Sc6CoTe2 (No. 189), (10-10) face by r2SCAN → work function φ 3.18 eV
MgGa2H2F6 (No. 12) by r2SCAN+rVV10 → net spin moment 0.00 Bohr magnetons per atom
Li4Sc2O5 (No. 65) by HSE06 → computed energy gap 5.09 eV
In2BiSe (No. 14) by r2SCAN+rVV10 → bulk modulus B_0 29 GPa
Ba2MgAg3Bi4 (No. 115) by r2SCAN+rVV10 → shear modulus of elasticity 21 GPa, modulus of elasticity 55 GPa
LaAl (No. 63) by r2SCAN → E_f -0.47 eV per atom
ScGeSe3 (No. 36) by HSE06+D3 → ρ 5.21 g/cc, decomposition energy ΔE_d (compound minus competing phases) 101 meV/atom
KTa3O8 (No. 14) by DD-r2SCANH with spin-orbit coupling → smallest vertical gap relative to the band gap E_g, both from DD-r2SCANH 0.10 eV
ordered InTe0.5S0.5 (No. 156) by vdW-DF-cx → V/N 36.4 Å^3/atom
BaNi2F6 (Pnma) by r2SCAN+U → E_f -2.93 eV per atom
Ca2Mg2CuAs3 (No. 194) by r2SCAN+rVV10 → net spin moment 0.00 Bohr magnetons per atom
normal spinel MgAl2O4 by r2SCAN with the gap of HSE06, with independent particles → extinction coefficient k of the film at 193 nm 0.00, film RI at 193 nm 1.84
rhombohedral perovskite BiAlO3, (11-20) face by r2SCAN+rVV10 (remark: perhaps lowered by a distortion) → surface formation energy 1.27 J/m^2
Sc2ZrN3 (No. 12) by r2SCAN, from the optical spectrum → plasma frequency of the conduction electrons 5.64 eV
V2BC (Cmcm) by r2SCAN → median-to-maximum ratio of the plasma frequencies along the three principal axes 1, solar absorption efficiency of a flat surface 43 %, T_vis (daylight, 10 nm thick film) 24 %, quasi-static Q_LSPR (−ε_1/ε_2) at 633 nm 0.08, reflectance (633 nm) 58 %, ΔR between polarizations at 633 nm 2 points
Ag2CdSnTe4 (No. 82), temperature: 900, bands: hse06, carriers: electrons, doping: 19 by phonons at Γ and the response to a field (r2SCAN) → static dielectric constant used in AMSET 13.7, effective polar optical phonon energy 17 meV
orthorhombic perovskite SmScO3 by PBE0, of the electrons alone, at long wavelengths → RI 2.042, birefringence magnitude 0.050 [lab value: SmScO3 (Pnma): refractive index = 2.07 (film, ellipsometry at 400 nm)]
BaLa2ZnO5 (I4/mcm) by r2SCAN → computed energy gap 3.59 eV [lab value: optical gap = 4.7 eV (roughly, from a Tauc plot for an indirect gap, at an unstated temperature, by diffuse reflectance, on a powder)]
CsAg6Cl12 (No. 148) by r2SCAN+rVV10 → E_f -0.79 eV per atom
Ca3ZnTe4 (P-43m) by r2SCAN+rVV10 → ρ 3.67 g/cc, decomposition energy ΔE_d (compound minus competing phases) 305 meV/atom, crystal binding energy relative to isolated atoms 3.57 eV per atom
Y3AlS6 (Cmc21) by HSE06 → computed direct gap E_g^dir 3.21 eV
langasite-type Ca3Ga3TaSi2O14 by r2SCAN → bulk modulus B_0 113 GPa
Sr2Ag3Al (No. 8) by r2SCAN → E_f -0.27 eV per atom
wolframite NiWO4 by HSE06, on the structure from r2SCAN+U, of the electrons alone, at long wavelengths → birefringence magnitude 0.129, RI 2.223